crystal, space group, method, volume [Å³/atom], expt.
Pm2Pt4P3, I-4m2, DFT-r2SCAN, 18.2, -
BaCr2O7, C2/c, DFT-r2SCAN, 16.0, volume 16.02 Å³/atom (diffraction)
Ra2TlN, Cmcm, r2SCAN+rVV10, 32.1, -
BeNH, Pmn2_1, r2SCAN+rVV10, 8.2, -
Ca2TiGeO6, P2_1/m, DFT-r2SCAN, 10.8, -
Li2CaZn2As2, R-3m, DFT-r2SCAN, 17.6, -
LiH2SeI, Pmma, r2SCAN+rVV10, 20.7, -
ZrNCl, R-3m, vdW-DF-cx, 17.4, volume 17.29 Å³/atom (diffraction)
Bi2InAlSe5, P3m1, optB86b-vdW, 26.7, -
Cu2FeGaS4, I-4, r2SCAN+rVV10, 18.2, -
3R-MoS2, R3m, r2SCAN+rVV10, 18.0, volume 17.61 Å³/atom (diffraction)
Pt5HgSe, P4/mmm, r2SCAN+rVV10, 16.7, -
Li(H2S)(SH), C2/m, rev-vdW-DF2, 16.5, -
LiAgIn2, Fm-3m, DFT-r2SCAN, 19.8, -
BeZrF6, Fm-3m, DFT-r2SCAN, 13.2, -
SO3, P2_1/c, r2SCAN+rVV10, 12.7, volume 13.78 Å³/atom (diffraction)
SrCl2, P4/nmm, DFT-HSE06, 27.3, SrCl2 (Fm-3m): volume 28.30 Å³/atom (diffraction)
K2MgMo2O8·2H2O, P-1, r2SCAN+rVV10, 12.8, -
Ca2YH2F5, P3m1, DFT-r2SCAN, 12.0, -
Ti2Nb12Cu, I4/mmm, DFT-r2SCAN, 17.4, -
perovskite BaZrS3, Pnma, DFT-r2SCAN, 25.1, -
Th2SbN2, I4/mmm, r2SCAN+rVV10, 22.5, volume 22.25 Å³/atom (diffraction)
TlTiOF3, Pmm2, DFT-r2SCAN, 15.9, -
Ti6PtCd, Pm-3, DFT-r2SCAN, 16.6, -
LiYS2, P3m1, DFT-r2SCAN, 22.3, -
NdTiGe, P4/nmm, DFT-r2SCAN, 22.7, volume 22.06 Å³/atom (diffraction)
KH2BrCl2, Imm2, r2SCAN+rVV10, 23.9, -
HgTiO3, C2/m, r2SCAN+D4, 13.7, -
KSiPTe, Cc, r2SCAN+rVV10, 30.0, -
Ba3GeO, Imma, DFT-HSE06, 31.0, -
PrYO2Te, P4/nmm, DFT-r2SCAN, 20.6, -
MgCoGe, P4/nmm, DFT-r2SCAN, 15.2, -